We ran DFT (r2SCAN) on hexagonal Al6CuIr (P-6m2, no. 187) and found that its calculated bandgap is 0.00 eV.

We ran DFT-LDA on rhombohedral InAuBr4 (R-3m, no. 166) (remark: doubtful: it includes the strain energy of another functional's geometry) and found that its E_f is -0.66 eV atom⁻¹.

When LiMnPO4 (P-421m) is calculated with r2SCAN0 (remark: not the ground state), the largest on-site spin moment is 4.597 μ_B. As measured, LiMnPO4 (olivine, Pnma) has an ordered moment of 4.29 μB (for Mn).

When trigonal ZnCdMgO3 (P3m1, no. 156) is calculated with MACE-MPA-0 (machine-learned potential), the cell volume per atom is 13.8 Å3/atom.

When monoclinic NiCoGeSi (P21, no. 4) (uniaxial [010] strain of +3%) is calculated with DFT (PBEsol), the unit cell dimension a is 4.473 angstrom, the lattice constant b is 4.633 angstrom, the cell length c is 4.476 angstrom, the mass per unit volume is 7.817 g/cc, the mean nearest-neighbour distance is 2.344 angstrom and the shortest Ge–X distance (X in the first shell) is 2.364 angstrom.

When trigonal TaSi5C5Sn (P3, no. 143) (+3% uniaxial deformation along [11-20], cell otherwise fixed) is calculated with DFT (PBE), the mean nearest-neighbour distance is 2.013 angstrom, the shortest Ta–X distance (X in the first shell) is 2.516 angstrom and the maximum first-shell bond length around tantalum is 2.623 angstrom.

When WFe2 Laves phase is calculated with DFT (PBEsol) (remark: doubtful: the average over energy may be far from the value at the Fermi level itself, and can even change the other way), the spin polarisation near the Fermi level is 6.25 %.

When trigonal GaInPSb (P3m1, no. 156) ((0001) in-plane biaxial strain of +1%) is calculated with r2SCAN+D3(BJ), the DOS within ~0.2 eV of EF is 0.127 states/eV per atom.

We ran HSE06@PBE on rhombohedral CdBa2B6O12 (R-3, no. 148) and found that its calculated bandgap is 6.01 eV. Experimentally, CdBa2B6O12 (R-3) has a band gap of 4.59 eV (powder, UV-vis-NIR diffuse reflectance).

We ran Tersoff (force field) on zinc-blende GaN and found that its ΔE relative to the WZ phase is 0.00 meV atom⁻¹.

We ran DFT (PBEsol) on trigonal Se (P3221, no. 154) and found that its C33 is 103.1 GPa, its C44 is 38.26 GPa, its isotropic Poisson ratio (VRH) is 0.226, its longitudinal acoustic velocity (polycrystalline average) is 3.178 km/s, its transverse sound velocity vt of the polycrystalline aggregate is 1.892 km/s and its Debye characteristic temperature from elastic data is 216.0 K. Measurements on it find a C33 of 74.1 GPa (hexagonal, single crystal, 300 K), a C44 of 14.9 GPa (hexagonal, single crystal, 300 K), a Poisson's ratio of 0.27 (trigonal, isotropic value calculated from elastic data), a longitudinal speed of sound of 3350 m/s (293 K) and a Debye temperature of 151 K (trigonal, measured at about half the Debye temperature). Measurements on Se (amorphous) find a transverse speed of sound of 0.96 km/s (290 K).

We ran DFT (PBEsol) on rhombohedral MoNaO3 (R-3c, no. 167) ((0001) in-plane biaxial strain of +1%) and found that its cell volume per atom is 11.6 Å3/atom.